Simulation summary

marcasite-type OsAs2 | GGA-PBE | ρ_calc 10.80 g/cm^3 | mean NN distance 2.468 angstrom | lattice parameter a 5.477 angstrom | lattice constant b 6.255 angstrom | c 3.051 angstrom | mean bond length between the Os site and its 6 nearest neighbours 2.494 angstrom [experiment: density = 11.21 g/cm³ (omeiite), a = 5.412, b = 6.19, c = 3.013 Å (diffraction, on the paper's own axes)]
Ta2AsP (space group No. 44), -1.5% isotropic strain within the (001) plane | GGA-PBE | volume 16 Å3/atom
Cu3PS4 (space group Pc) | HSE06+D3(BJ) | theoretical energy band gap 0.0 eV
VZr3SSe7 (space group No. 156), at the lattice parameters of HfZr3SSe7 | PBE+D3(BJ) | mean NN distance 2.636 angstrom | mean bond length between the V site and its 6 nearest neighbours 2.563 angstrom
Pb2HfTiO6 (space group Fm-3m) | GGA-PBE | theoretical energy band gap 2.5 eV
VTi3Si2Ge2 (space group Pm) | GGA-PBEsol | DOS within ~0.2 eV of E_F 0.527 states/eV per atom
CSiGe2 (space group No. 160) | r2SCAN+rVV10 | DOS within ~0.2 eV of E_F 0.094 states/eV per atom
AlIn3N4 (space group No. 8), -2.25% biaxial (010) strain at constant perpendicular cell length | GFN1-xTB (tight binding) | ΔE vs. the undeformed cell 9.784 meV per atom | mean biaxial stress (tension positive) -4.554 GPa
KMoS2 (space group No. 2), +2% uniaxial deformation along [100] | SCAN | theoretical minimum direct band gap 0.963 eV
Sb2Fe2Ga2O9 (space group Pbam) | r²SCAN | highest spin magnetic moment among all atomic sites 4.140 μ_B
TiSi3O8 (space group C2/m) | rigid-ion Morse (force field) | volume 9 Å3/atom
Zr11VO24 (space group No. 25), +2% isotropic strain within the (001) plane | HSEsol | theoretical energy band gap 2.8 eV
NbAg (space group No. 221) | r2SCAN+rVV10 | DOS within ~0.2 eV of E_F 0.688 states/eV per atom | Fermi-surface average of v_F 3.568 10⁵ m/s | ΔE (vs. Cmmm phase) 294.6 meV per atom
LiAu2 (space group P-3m1), +1.2% biaxial strain in the (0001) plane | SevenNet-l3i5 (machine-learned potential) | lowest Γ-point phonon frequency excluding acoustic modes (imaginary reported as negative) 43.35 cm⁻¹
HgZnS2 (space group No. 156), +1% uniaxial deformation along [11-20] | GGA-PBE | ΔE vs. the undeformed cell 0.332 meV per atom | tension-positive uniaxial stress 0.528 GPa
Zr4HfO10 (space group No. 166), +2% isotropic strain within the (0001) plane | PET-OMAD-S (machine-learned potential) | volume 11 Å3/atom
RuSe2 (space group No. 194) | r2SCAN+rVV10 | volume 20 Å3/atom [experiment: RuSe2 (Pa-3): volume = 17.42 Å³/atom (diffraction)]
MgZn3O4 (space group No. 156) | GGA-PBEsol | lattice parameter a 3.251 angstrom | c 20.73 angstrom | ρ_calc 4.978 g/cm^3 | mean NN distance 1.973 angstrom | d_min(O–first shell) 1.962 angstrom | longest O bond length in the first coordination shell 1.986 angstrom
delta-TaN (space group Fm-3m) | r2SCAN+rVV10 | theoretical energy band gap 0.0 eV [experiment: band gap = 0 eV (NaCl type, a metal, no gap)]
Ni2Ge (space group P63/mmc) | GGA-PBEsol | DOS within ~0.2 eV of E_F 0.595 states/eV per atom
Ba3SrNb2O9 (space group P63/mmc), -1.5% uniaxial strain along [1-100] | PET-OMat-S (machine-learned potential) | volume 17 Å3/atom [experiment: unstrained Ba3SrNb2O9 (P63/mmc): volume = 16.33 Å³/atom (diffraction)]
Zr2Fe3Ge (space group P63/mmc), +3% uniaxial strain along [0001] | LAK | DOS within ~0.4 eV of E_F 0.462 states/eV per atom | spin polarization near E_F -2.70 % | highest spin magnetic moment among all atomic sites 2.536 μ_B
HfNiSi2 (space group No. 31) | GGA-PBE | volume 14 Å3/atom
CuZnTe2 (space group No. 26) | AM05 (remark: doubtful: it includes the strain energy of another functional's geometry) | E_form -0.2 eV/atom